Computed values

When BeCGeTe (I2_12_12_1) (-2.4% strain along [100], no Poisson relaxation) is calculated with r2SCAN, the average DOS within approximately ±0.2 eV of the Fermi level is 0.104 states/eV per atom, the strain energy Es is 4.892 meV atom⁻¹ and the tension-positive uniaxial stress is -3.752 GPa.

We ran PBEsol on Al2NP (P3m1) and found that its lowest q = 0 optical phonon frequency ν_opt (minus sign if imaginary) is 145.3 cm^-1.

When CrVO4 (chromium(III) vanadate) (Cmmm) (under uniaxial strain of -3% in the [001] direction) is calculated with r2SCAN, the magnetization M is 0.50 μB per atom.

When ordered SnS0.5Se0.5 (R-3m) (R-3m-ordered, unlike-pair fraction 25%) is calculated with PET-OMAD-S (machine-learned potential), the cell volume per atom is 24.9 A^3/atom.

We ran rev-vdW-DF2 on C3Ge3Si2 (P3m1) and found that its average DOS within approximately ±0.2 eV of the Fermi level is 0.192 states/eV per atom.

When AlSnTi4W2 (R-3m) is calculated with SevenNet-l3i5 (machine-learned potential), the heat of formation is -0.20 eV per atom.

We ran SevenNet-0+D3(BJ) (machine-learned potential) on CdKSb (P4/nmm) (under uniaxial strain of +0.75% in the [110] direction) and found that its strain energy Es is 0.101 meV atom⁻¹ and its tension-positive uniaxial stress is 0.139 GPa.

We ran PET-OMAD-S (machine-learned potential) on ordered KBr0.5I0.5 (P4/mmm) and found that its Hill-averaged shear modulus GH is 6.47 GPa, its modulus of elasticity (Hill average) is 16.64 GPa, its c11 is 21.21 GPa, its c12 is 13.43 GPa, its c13 is 4.14 GPa and its c33 is 30.82 GPa.

We ran PBE on LaNdCuO4 (I4mm) (-2.4% uniaxial strain along [110]) (remark: doubtful) and found that its average DOS within approximately ±0.2 eV of the Fermi level is 0.482 states/eV per atom, its spin polarization around the Fermi energy is 82.86 % and its strain energy Es is -5.634 meV atom⁻¹.

We ran SevenNet-l3i5 (machine-learned potential) on CdZn2In2O6 (R3m) and found that its cell volume per atom is 14.0 A^3/atom.

When LaAlO3 (Imma) (+1.12% shear strain between [100] and [010]) is calculated with HSE06@PBE, the computed minimum direct energy gap is 5.781 eV. When unstrained LaAlO3 (R-3c) is measured, the band gap is 5.6 eV (single crystal, optical measurement).

When 2H-AuAlO2 (P63/mmc) is calculated with PBEsol, the lattice constant a is 2.898 Å, the unit-cell parameter c is 12.18 Å, the volumetric mass density is 9.601 g/cm³ and the average nearest-neighbour interatomic distance is 1.966 Å.

We ran PET-OMat-S+D3(BJ) (machine-learned potential) on ZnWO4 (zinc tungsten oxide) (P2/c) ((100) biaxial strain, ε = -2%) and found that its strain energy Es is 6.786 meV atom⁻¹ and its mean in-plane stress σ∥ (positive = tensile) is -4.925 GPa.

We ran PBEsol on ordered Ga1.5Al0.5O3 (Cm) and found that its cell volume per atom is 10.3 A^3/atom.

When ScInAl2O6 (P-3m1) (+1% uniaxial strain along [11-20]) is calculated with PBEsol, the cell volume per atom is 10.7 A^3/atom.

When Ruddlesden–Popper Li2O7SrTa2 (I4/mmm) (under uniaxial strain of +1.5% in the [001] direction) is calculated with PBE, the lattice constant a is 3.970 Å, the unit-cell parameter c is 18.77 Å, the volumetric mass density is 6.462 g/cm³, the average nearest-neighbour interatomic distance is 2.055 Å, the shortest O–neighbor distance in the first coordination shell is 1.900 Å and the distance from O to its farthest first-shell neighbor is 2.129 Å. In experiments on unstrained Li2O7SrTa2 (I4/mmm), a = 3.95, c = 18.2 Å (diffraction).

When ZrC (zirconium(IV) carbide) (Fm-3m) (in the unit cell of TaC) is calculated with LDA+SOC, the computed band gap is 0.00 eV.

We ran r2SCAN on Cu3Ni3Sn2 (Pm) (under uniaxial strain of -1% in the [100] direction) and found that its cell volume per atom is 13.1 A^3/atom.

When rhombohedral SbI3 (R-3) (+3% biaxial strain in the (0001) plane) is calculated with PET-MAD-S 1.6+D3(BJ) (machine-learned potential), the cell volume per atom is 42.5 A^3/atom. In the lab, unstrained SbI3 (R-3) shows a volume of 42.20 Å³/atom (diffraction).

When an isolated sheet of PbO (plumbous oxide) (+1.5% in-plane biaxial strain) is calculated with HSE06@PBE, the computed band gap is 3.79 eV.

We ran PBEsol on ordered Mg0.25Cd0.25Zn0.5O (Amm2) (under uniaxial strain of +1.6% in the [010] direction) (remark: without LO-TO splitting) and found that its highest Γ-point phonon frequency is 577 cm^-1.

We ran PBE on ordered Mg0.5Zn0.5Te0.25Se0.75 (Fmm2) and found that its polycrystalline transverse sound velocity is 2.130 km/s and its Debye temperature from elastic constants is 237.3 K.

We ran LAK on ordered Hf0.5Zr0.5N (P-6m2) ((0001) biaxial strain, ε = +2.4%) and found that its average DOS within approximately ±0.2 eV of the Fermi level is 0.241 states/eV per atom, its strain energy Es is 25.51 meV atom⁻¹ and its mean in-plane stress σ∥ (positive = tensile) is 13.81 GPa.

When Cl3I3Rb2Se (R3m) (at p = 6 GPa) is calculated with PBEsol, the electron band mass is 0.21 m₀.